Task: estimate the DFT-PBE result for a 2D slab of PbCl2 (same cell size and shape as PbBr2).
Answer: calculated E_gap 3.02 eV

Task: estimate the DFT-r2SCAN result for Th2Sb2TeSe (space group P2_1/m) (under 3 GPa).
Answer: a-axis lattice constant 8.662 Å, lattice parameter b 4.306 Å, lattice constant c 8.873 Å, crystal density 9.174 g/cc, average nearest-neighbor distance 3.091 Å and mean Te-site bond distance (CN = 5) 3.236 Å

Task: estimate the PET-OMAD-S+D3(BJ) (machine-learned potential) result for SiO2 (space group P6_222) (remark: without LO-TO splitting).
Answer: maximum zone-center phonon frequency (no LO-TO splitting) 1176 cm-1
Experimentally, SiO2 (P42/mnm) has a highest zone-centre phonon of 966.2 cm⁻¹ (Raman).

Task: estimate the DFT (LDA) result for a 2D slab of Re2S3Se (remark: doubtful).
Answer: work function 4.53 eV

Task: estimate the DFT-PBEsol result for laffittite (AgHgAsS3) (-4.5% isotropic strain within the (001) plane).
Answer: m_h* (harmonic average over directions) 0.771 m_e, strain energy 21.63 meV atom⁻¹ and ⟨σ_∥⟩ (tension positive) -3.395 GPa

Q: What does DFT-PBEsol give for Sc8O8STe3 (space group P4/mmm)?
A: The formation energy from the elements is -2.87 eV per atom.

Q: What does DFT-PBEsol give for Y2Sc2InGa2N7 (space group Imm2)?
A: The m_h* (harmonic average over directions) is 0.450 m_e.

Q: What does DFT-PBE give for InCu7O4 (space group C2/m) (+3.6% isotropic strain within the (001) plane)?
A: The a-axis lattice constant is 6.680 Å, the lattice parameter b is 6.294 Å, the lattice constant c is 8.677 Å, the crystal density is 5.752 g/cc, the average nearest-neighbor distance is 1.922 Å and the minimum first-shell coordination distance d_min of O is 1.852 Å.

Q: What does RPBE give for Re2Zn (space group I4/mmm) (same cell size and shape as Re2Al)?
A: The mean density of states in a window of roughly ±0.2 eV centred on E_F is 0.498 states/eV per atom and the average v_F is 4.648 10⁵ m/s.

Task: estimate the DFT (LDA) result for YSc2Al3N6 (space group C2/m) (-2% isotropic strain within the (001) plane).
Answer: m_h* (harmonic average over directions) 0.456 m_e

Q: What does DFT-PBE give for CaCu2O2 (space group I4_1/amd)?
A: The average volume per atom is 13.5 Å^3/atom.

Q: What does rSCAN give for AsGa3N4 (space group P3m1) (on the lattice of InGa3N4)?
A: The calculated E_gap is 0.30 eV.